First-principles data

TiSnTaS6 (space group P3m1), +1% uniaxial strain along [11-20] / optB88-vdW / D(E) averaged from about 0.2 eV below to about 0.2 eV above E_F 0.332 states/eV per atom / energy relative to the unstrained structure 0.918 meV/atom / uniaxial stress (tension positive) 1.294 GPa
ZnAuLaSb₂ (space group P3m1) / HSE06 / theoretical E_g (direct) 0.198 eV
NiCoFe (space group Pnma) / EAM (force field) / VRH shear modulus G 53.58 GPa / modulus of elasticity (Hill average) 143.9 GPa / Poisson's ratio (Hill) 0.343 / longitudinal sound velocity v_l (polycrystalline) 5.115 km s⁻¹ / S-wave velocity of the polycrystalline material 2.502 km s⁻¹ / elastic Debye temperature θ_D 373.7 K [experimental value: NiCoFe (alloy, Fm-3m): Poisson's ratio 0.34 (isotropic average from single-crystal sound velocities); NiCoFe (fcc, Fm-3m): shear modulus 62.1 GPa, Young's modulus 162.3 GPa (tensile test)]
NaAlSe2 (space group I-42d) / HSE06 / a 6.572 Å / lattice parameter c 9.797 Å / crystal density 3.263 g/cm³ / average nearest-neighbor distance ⟨d_NN⟩ 2.519 Å / minimum first-shell coordination distance d_min of Na 2.901 Å / longest Na–neighbour distance in the first coordination sphere 2.901 Å